DFT results

## CsVCl₆ (cesium vanadium chloride) in F-43m
HISS results
electron band mass: 3.18 m0

## PdPt₄Ni₃ intermetallic in I4/mmm
WC results
electronic density of states near the Fermi level (within about 0.2 eV): 1.486 states/eV per atom
spin polarization near the Fermi level: -32.83 %
largest atomic spin magnetic moment: 0.767 μ_B

## C48H20I4 in P-1
rVV10 results
remark: without LO-TO splitting
top zone-centre optical mode: 3166 cm⁻¹

## InGa₃Al₄N₈ (indium gallium aluminum nitride) in R3m
MACE-MPA-0+D3(BJ) (machine-learned potential) results
heat of formation: -0.97 eV/atom

## Pd3Ag2Bi in Cmmm
DFT-LDA results
calculated bandgap energy: 0.00 eV

## MnGa₆ intermetallic in Cmcm
MACE-MPA-0 (machine-learned potential) results
heat of formation: -0.06 eV/atom

## VAu2 in P6/mmm
GGA-PBEsol results
remark: not the ground state; doubtful
minimum optical phonon frequency ω_min at the Γ point (imaginary modes negative): 22.70 cm⁻¹

## Mo₄Cr₃WMn₄Mg₄ in P-43m
AM05 results
remark: doubtful
electronic density of states near the Fermi level (within about 0.4 eV): 0.742 states/eV per atom
spin polarization near the Fermi level: -40.22 %
largest atomic spin magnetic moment: 2.002 μ_B

## Ba₂In₇Sn intermetallic in P-4m2, -1.5% uniaxial deformation along [110]
v2-sregTM results
remark: doubtful
electronic density of states near the Fermi level (within about 0.2 eV): 0.287 states/eV per atom

## CuNiCo₂O₄ (copper nickel cobalt oxide) in P2/m
GGA-PBEsol results
spectral reflectance at 589 nm: 48.42 %
index of refraction at 589 nm: 2.893
index of refraction at 193 nm: 1.675

## HfNb₃Si₂C₆ in P3m1, lattice fixed to that of HfTi₃Si₂C₆
r²SCAN results
electronic density of states near the Fermi level (within about 0.4 eV): 0.346 states/eV per atom

## Ba2AuN in R-3m
r2SCAN+D3(BJ) results
calculated direct gap E_g,dir: 0.790 eV

## TaSiC₂ in P-4m2, lattice fixed to that of TiSiC₂
vdW-DF2 results
minimum optical phonon frequency ω_min at the Γ point (imaginary modes negative): 199.9 cm⁻¹

## Cd₃SiS₂F₆ in P-3m1, lattice fixed to that of Hg₃SiS₂F₆
HSE06+D3 results
mean NN distance: 1.980 angstrom
average Cd-site bond length (2 nearest neighbors): 2.374 angstrom

## C₆H₇NO₃ in P2₁/m
HSE06+D3 results
electron band mass: 2.73 m0

## Ta4FeP in P4/mcc, -2.4% biaxial strain in the (001) plane
r²SCAN results
electronic density of states near the Fermi level (within about 0.4 eV): 0.746 states/eV per atom
energy relative to the unstrained structure: 26.22 meV per atom
average in-plane stress (tensile positive): -11.16 GPa

## SrCaIr2Al6 in Amm2
r2SCAN+rVV10 results
electronic density of states near the Fermi level (within about 0.2 eV): 0.491 states/eV per atom

## Y₂AuPt₃ intermetallic in P4mm
HSE12 results
minimum optical phonon frequency ω_min at the Γ point (imaginary modes negative): 35.42 cm⁻¹

## Ni₃AgSb₂Bi in Cm, uniaxial [001] strain of +1.5%, laterally clamped
r²SCAN results
mean NN distance: 2.566 angstrom
minimum first-shell distance around Ag: 2.692 angstrom
maximum distance from Ag to its first-shell neighbors: 3.376 angstrom

## Ni₉AuBi₂ intermetallic in P4/mmm
DFT-LDA results
net magnetic moment μ: 0.00 Bohr magnetons per atom

## CsAgZnSe₂ (cesium silver zinc selenide) in Cmme
GGA-PBEsol results
remark: without LO-TO splitting
top zone-centre optical mode: 244 cm⁻¹

## HfTe₅ (hafnium telluride) in Cmcm, -1.5% uniaxial deformation along [001]
r2SCAN+D3(BJ) results
unit-cell edge length a: 4.011 angstrom
lattice parameter c: 13.46 angstrom
ρ_calc: 6.821 g/cc
mean NN distance: 2.881 angstrom
minimum first-shell distance around Te: 2.764 angstrom
maximum distance from Te to its first-shell neighbors: 3.564 angstrom
measured: HfTe5 (Cmcm): a = 3.964, b = 14.443, c = 13.684 Å (10 K, powder diffraction, on the paper's own axes); unstrained HfTe5 (Cmcm): density = 6.806 g/cm³ (298 K, pycnometry)

## NaLi₂Rh₃S₆ (sodium lithium rhodium sulfide) in R-3, uniaxial [0001] strain of +1.6%, laterally clamped
vdW-DF-cx results
hole eff. mass (directional harmonic avg.): 1.338 m0

## Cu₇Sn₃ intermetallic in C2/m, uniaxial [001] strain of +3%, laterally clamped
HSE results
electronic density of states near the Fermi level (within about 0.2 eV): 0.244 states/eV per atom